Simulation summary

Q: What does DFT-PBEsol give for CaAl₂C₂ (space group P-3m1, No. 164) (remark: without LO-TO splitting)?
A: The top zone-centre optical mode is 593 cm⁻¹.

Q: What does DFT-PBEsol give for ordered Cs₀.₅Rb₀.₅PbBr₃ (space group Pmn2₁, No. 31)?
A: The a is 4.534 angstrom, the b is 9.558 angstrom, the c is 16.46 angstrom, the volumetric mass density is 5.178 g/cm^3 and the avg. NN distance rNN is 3.076 angstrom.

Q: What does r²SCAN+D3(BJ) give for indium monotelluride (space group R3m, No. 160) (-3% biaxial strain in the (0001) plane)?
A: The a is 4.188 angstrom, the c is 27.32 angstrom, the volumetric mass density is 5.819 g/cm^3, the avg. NN distance rNN is 2.796 angstrom, the min. Te–1NN distance is 2.818 angstrom and the longest center-to-vertex distance in the Te coordination polyhedron is 2.819 angstrom.
As measured, unstrained InTe (I4/mcm) has a density of 6.29 g/cm³ (298 K).

Task: estimate the DFT-HSE06 result for zinc-blende cadmium sulfide.
Answer: cell volume per atom 25.5 A^3/atom
In experiments on it, the volume is 24.81 Å³/atom (diffraction).

Task: estimate the DD-PBE0 result for MgZn4SSe4 (space group R3m).
Answer: calculated band gap 2.68 eV

Task: estimate the DFT-r2SCAN result for BaZnInGa₂ (space group Imm2, No. 44).
Answer: λe-ph 0.501 and conduction-electron mean free path at 300 K 7.773 nm

Task: estimate the Stillinger-Weber (force field) result for Cd3Zn3S2Se4 (space group P3m1) (-1.6% uniaxial strain along [1-100]).
Answer: min. optical phonon freq. at Γ (imag. as negative) 36.45 cm⁻¹

Q: What does DFT-r2SCAN give for TiAg₃ (space group P6₃/mmc, No. 194) (+1% biaxial strain in the (0001) plane)?
A: The D(E) averaged from about 0.2 eV below to about 0.2 eV above EF is 0.717 states/eV per atom, the spin polarization ratio near the Fermi energy is 35.96 % and the largest single-site spin moment (m_max) is 1.251 μB.